Sr3Cr2O8 (R-3m): theory against experiment

### Lattice constant c
| source | value | notes |
|---|---|---|
| r²SCAN+rVV10 | 20.14 Å | calculated |
| r²SCAN | 20.18 Å | calculated |
| r²SCAN+D4 | 20.13 Å | calculated |
| RPBE | 20.46 Å | calculated |
| revPBE | 20.41 Å | calculated |
| LDA | 19.9 Å | calculated |
| GGA-PBE | 20.27 Å | calculated |
| PBE+D3 | 20.2 Å | calculated |
| GGA-PBEsol | 20.07 Å | calculated |
| revPBE+D3 | 20.24 Å | calculated |
| r²SCAN+D3 | 20.14 Å | calculated |
| BLYP | 20.38 Å | calculated |
| expt. | 20.221 Å | diffraction |
| expt. | 20.172 Å | trigonal R-3m, 300 K, powder XRD |

### Lattice constant a
| source | value | notes |
|---|---|---|
| r²SCAN+rVV10 | 5.521 Å | calculated |
| r²SCAN+D4 | 5.547 Å | calculated |
| BLYP | 5.717 Å | calculated |
| r²SCAN+D3 | 5.53 Å | calculated |
| r²SCAN | 5.558 Å | calculated |
| RPBE | 5.734 Å | calculated |
| GGA-PBEsol | 5.513 Å | calculated |
| LDA | 5.422 Å | calculated |
| GGA-PBE | 5.628 Å | calculated |
| PBE+D3 | 5.565 Å | calculated |
| revPBE+D3 | 5.585 Å | calculated |
| revPBE | 5.706 Å | calculated |
| expt. | 5.562 Å | trigonal R-3m, single crystal, earlier single-crystal diffraction |
| expt. | 5.572 Å | trigonal R-3m, 300 K, powder XRD |

### Volume
| source | value | notes |
|---|---|---|
| r²SCANh | 13.76 Å³/atom | calculated |
| HSEsol | 13.4 Å³/atom | calculated |
| B3LYP | 14.33 Å³/atom | calculated |
| GGA-PBE | 14.26 Å³/atom | calculated |
| r²SCAN+U | 13.84 Å³/atom | calculated |
| LDA | 12.99 Å³/atom | calculated |
| HSE | 13.9 Å³/atom | calculated |
| r²SCAN+rVV10 | 13.64 Å³/atom | calculated |
| revPBE | 14.76 Å³/atom | calculated |
| r²SCAN+D4 | 13.76 Å³/atom | calculated |
| r²SCAN | 13.84 Å³/atom | calculated |
| revPBE+D3 | 14.02 Å³/atom | calculated |
| GGA-PBEsol | 13.57 Å³/atom | calculated |
| PBE0 | 13.88 Å³/atom | calculated |
| expt. | 13.89 Å³/atom | diffraction |